| Compound | Space group | Case | Method | Mean atomic volume [A^3/atom] | experimental value |
|---|---|---|---|---|---|
| nickeline (NiAs) | P63/mmc, hexagonal | +0.75% axial strain in the [11-20] direction | DFT (PBE) | 15 | unstrained NiAs (P63/mmc): volume 14.07 Å³/atom (diffraction) |
| Rb2ZnNiCl6 | P-3m1, trigonal | - | SevenNet-l3i5 (machine-learned potential) | 27 | - |
| BiSb | R3m | - | DFT (PBEsol) | 34 | - |
| Hg2BrI | I4mm | - | SevenNet-0 (machine-learned potential) | 38 | - |
| Co3NiCu | R3m, rhombohedral | -0.8% axial strain in the [0001] direction | DFT (PBEsol) | 11 | - |
| NaScHfTiO6 | F-43m | - | DFT (r2SCAN) | 12 | - |
| NaHTi2O5 | Cm, monoclinic | - | r²SCAN+D3(BJ) | 11 | - |
| GaAlPAs | R3m, rhombohedral | - | DFT (LDA) | 21 | - |
| V6FeNi | Pm-3 | - | SevenNet-l3i5 (machine-learned potential) | 13 | - |
| Ru4GeSi3 | R3, rhombohedral | -2.4% axial strain in the [0001] direction | DFT (PBEsol) | 13 | - |
| K2NiF4-type Ca2SiO4 | I4/mmm | -1% biaxial strain in the (110) plane | MACE-MPA-0 (machine-learned potential) | 11 | unstrained Ca2SiO4 (P21/c): volume 12.24 Å³/atom (diffraction) |
| NaGa4 | I4/mmm | - | DFT (LDA) | 19 | volume 20.17 Å³/atom (diffraction) |
| IrNiSi2 | Pmn21 | - | DFT (PBEsol) | 13 | - |
| Sn2HgN2 | P4mm, tetragonal | - | DFT (PBE) | 21 | - |
| NiO | R-3m, rhombohedral | biaxially strained by -1.2% in the (11-20) plane | rigid-ion Morse (force field) | 9 | unstrained NiO (Fm-3m): volume 9.11 Å³/atom (diffraction) |
| HfTiO4 | P-4m2, tetragonal | - | DFT (r2SCAN) | 10 | - |
| AlGa3P4 | P-43m, cubic | biaxially strained by -3% in the (001) plane | DFT (PBEsol) | 20 | - |
| SiGe7 | P-43m, cubic | biaxially strained by -2% in the (110) plane | MACE-MPA-0 (machine-learned potential) | 22 | - |
| InBP2 | R3m, rhombohedral | - | PBE+D3 | 18 | - |
| GaAlPSb | Pmm2 | - | MS2 | 24 | - |
| rutile TiO2 | P42/mnm | - | DFT (PBE) | 11 | volume 10.38 Å³/atom (diffraction) |
| In2CH2 | I-4m2, tetragonal | - | DFT (PBEsol) | 18 | - |
| Pb2SeTe | P4mm, tetragonal | -0.5% axial strain in the [001] direction | DFT (PBEsol) | 31 | - |
| Te | Pm-3m, cubic | - | SevenNet-0 (machine-learned potential) | 33 | Te (P3121): volume 33.99 Å³/atom (diffraction) |